Task: estimate the HSE result for wurtzite zinc telluride.
Answer: calculated direct band gap 2.327 eV
In the lab, ZnTe (P63mc) shows a band gap of 2.3 eV (nanostructure, micro-photoluminescence of single nanowires at room temperature).